Calculated properties

## orthorhombic CdP₂
PBEsol results
remark: without LO-TO splitting
highest zone-center phonon frequency: 459 cm-1
experimental value: CdP2 (P43212): highest zone-centre phonon = 465.7 cm⁻¹ (single crystal, infrared reflectance)

## SrCaCdAsSb [No. 36], +1% [100] uniaxial strain
MACE-MPA-0 (machine-learned potential) results
remark: without LO-TO splitting
highest zone-center phonon frequency: 200 cm-1

## VPd [No. 51], +1.5% [100] uniaxial strain
optPBE-vdW results
remark: without LO-TO splitting
highest zone-center phonon frequency: 227 cm-1

## VMnAl₂ [No. 216], -1% [110] uniaxial strain
PET-OMat-S (machine-learned potential) results
remark: without LO-TO splitting
highest zone-center phonon frequency: 402 cm-1

## TaRuNiCu [No. 47]
HSE06 results
remark: without LO-TO splitting
highest zone-center phonon frequency: 262 cm-1

## BaSrMgB₂S₆ [No. 8], (100) plane strained biaxially by +2%
r²SCAN results
remark: without LO-TO splitting
highest zone-center phonon frequency: 850 cm-1

## full-Heusler ScCo₂Sn, (001) plane strained biaxially by +3%
PET-OMat-S (machine-learned potential) results
remark: without LO-TO splitting
highest zone-center phonon frequency: 268 cm-1

## B20 CrSi
PBEsol results
remark: without LO-TO splitting
highest zone-center phonon frequency: 489 cm-1

## MoCuAl₂ [No. 123]
r²SCAN results
remark: without LO-TO splitting
highest zone-center phonon frequency: 379 cm-1

## Pd5ZnSe [P4/mmm]
HSE06 results
remark: without LO-TO splitting
highest zone-center phonon frequency: 223 cm-1

## MgLaCuP₂ [No. 156], (112̄0) plane strained biaxially by -0.8%
PBEsol results
remark: without LO-TO splitting
highest zone-center phonon frequency: 383 cm-1

## TiNb₂Co [No. 44]
PBEsol results
remark: without LO-TO splitting
highest zone-center phonon frequency: 287 cm-1

## BaSnF₆ [No. 166], -2% [112̄0] uniaxial strain
r²SCAN results
remark: without LO-TO splitting
highest zone-center phonon frequency: 589 cm-1

## chalcopyrite AgGaS2 [I-42d]
PBEsol+SOC results
remark: without LO-TO splitting
highest zone-center phonon frequency: 352 cm-1
experimental value: highest zone-centre phonon = 368 cm⁻¹ (a transverse E mode)

## MnCuZn6 [P4/mmm], +1% biaxial strain in the (001) plane
PBEsol results
remark: doubtful: it relaxed to a cell whose proportions differ from the given one's by over 8%; without LO-TO splitting
highest zone-center phonon frequency: 229 cm-1

## RuRhPtAl3 [Amm2], +3% biaxial strain in the (001) plane, other dimensions held
PBEsol results
remark: without LO-TO splitting
highest zone-center phonon frequency: 326 cm-1

## ZrScAg8 [P4/m]
MACE-MPA-0 (machine-learned potential) results
remark: without LO-TO splitting
highest zone-center phonon frequency: 176 cm-1

## L12 Pd₃Sn
PET-OMAD-S (machine-learned potential) results
remark: without LO-TO splitting
highest zone-center phonon frequency: 203 cm-1

## FePdPt2 [P4/mmm]
r²SCAN results
remark: without LO-TO splitting
highest zone-center phonon frequency: 215 cm-1

## HgZn3STe3 [R3m]
PBEsol results
remark: without LO-TO splitting
highest zone-center phonon frequency: 301 cm-1

## rhombohedral Bi [No. 166], +1.5% [11̄00] uniaxial strain
PBEsol results
remark: without LO-TO splitting
highest zone-center phonon frequency: 96 cm-1
experimental value: unstrained Bi (rhombohedral, R-3m): highest zone-centre phonon = 100 cm⁻¹ (inelastic neutron scattering)

## ScInGa₂N₄ [No. 156]
r²SCAN results
remark: without LO-TO splitting
highest zone-center phonon frequency: 694 cm-1

## rock-salt CdS [Fm-3m], +4.5% uniaxial strain along [001], other dimensions held
PET-OMAD-S (machine-learned potential) results
remark: without LO-TO splitting
highest zone-center phonon frequency: 149 cm-1
experimental value: CdS (F-43m): highest zone-centre phonon = 246 cm⁻¹ (film, 4.1 nm, 100 K, in situ resonant Raman)

## Mg₃Y₂O₆ [No. 160]
r²SCAN results
remark: without LO-TO splitting
highest zone-center phonon frequency: 711 cm-1